DFT results

At the PBEsol level, Sn4GeSi3 in R3m (+1% biaxial strain in the (0001) plane) shows a perpendicular strain ε⊥ along the (0001) normal of -0.597 %.

According to PBEsol, PtAgCu2 in P2/m (+1% biaxial strain in the (001) plane) has a lattice parameter along the a axis of 4.548 Å, a cell parameter along the b axis of 2.792 Å, a cell length c of 4.704 Å, a crystal density of 12.76 g/cm3, an average distance from each atom to its closest neighbor of 2.641 Å and a minimum distance from Pt to its nearest neighbors of 2.641 Å.

According to PBE, Ba2TiSnO6 in P4/mmm (-3% biaxial strain in the (110) plane) has a calculated band gap of 1.80 eV.

According to HSE06@PBE, AlPO4 in I-4 (+2% biaxial strain in the (001) plane, other dimensions held) has a calculated band gap of 7.53 eV. In the lab, unstrained AlPO4 (phase not stated) shows an optical gap of 8.1 eV.

At the PBEsol level, Cr3AuZn2 in P-3m1 shows a total magnetic moment per atom of 1.72 Bohr magnetons per atom.

According to r2SCAN+D4, AlGaSb2 in P-4m2 (remark: without LO-TO splitting) has a highest optical phonon frequency at Γ of 334 1/cm.

At the PBEsol level, Pb2HfTiO6 in R3m shows an electron effective mass m* of 1.14 m_e.

At the PBE level, Tm2CoNi2 in Cmce shows a lattice parameter along the a axis of 5.014 Å, a cell parameter along the b axis of 9.149 Å and a cell length c of 7.336 Å.

At the PBE+U level, SbFe7O12 in Cm shows an atomic volume of 10.9 A^3/atom.

According to LDA, LiInO2 in P4/nmm (-0.75% biaxial strain in the (001) plane) has an atomic volume of 11.1 A^3/atom.

At the SevenNet-l3i5 (machine-learned potential) level, TiNbO4 in Imm2 shows a bulk modulus K of 103 GPa.

According to vdW-DF, WMo3S4Se4 in P3m1 (-1.5% uniaxial strain along [11-20]) has a calculated band gap of 0.56 eV.

According to PBEsol, VB2 in P6_3/mmc (at 8 GPa) has an atomic volume of 8.0 A^3/atom. Measurements on VB2 (P6/mmm) at ambient pressure find a volume of 7.82 Å³/atom (diffraction).

According to PBE+U, AgPbCrF6 in P-31c has a lattice parameter along the a axis of 5.866 Å and a cell length c of 9.944 Å.

At the PBE level, cubic BaTiO3 in Pm-3m shows a calculated band gap of 1.76 eV. Experiment gives BaTiO3 (Pm-3m) a band gap of 3.41 eV (thermal gap from high-temperature equilibrium conductivity (above 600 C), conductivity minimum vs PO2).

At the GFN1-xTB (tight binding) level, InGaAlP3 in Imm2 shows a Debye temperature ΘD from the average sound velocity of 354.8 K.

At the revPBE level, VSnO4 in Pnc2 (remark: doubtful: it includes the strain energy of another functional's geometry) shows a formation energy of -1.72 eV/atom.

At the PET-OMAD-S (machine-learned potential) level, LaRh2As2 in P4/nmm (+0.75% biaxial strain in the (001) plane) shows an atomic volume of 18.4 A^3/atom.

At the AM05 level, GaAlNP in Pmm2 (-1% biaxial strain in the (001) plane) (remark: doubtful) shows a N(E) within ~0.2 eV of EF of 0.061 states/eV per atom.

At the optB88-vdW level, InTaSe4 in P-6m2 (at 1 GPa) shows a N(E) within ~0.2 eV of EF of 0.819 states/eV per atom.

At the PBEsol level, LaScB4C4 in P4/m shows a formation energy of -0.39 eV/atom.

According to PBE, Sr3Ru2SnO9 in Cmmm (-1.5% biaxial strain in the (001) plane) has a largest Sn–ligand distance in the first coordination shell of 2.026 Å and a perpendicular strain ε⊥ along the (001) normal of 0.825 %.

According to HSE06@PBE, MgZnSe2 in P3m1 has a calculated direct gap Eg,dir of 2.489 eV.

At the PBEsol level, TiSnGe2O8 in Cmmm shows an atomic volume of 10.4 A^3/atom.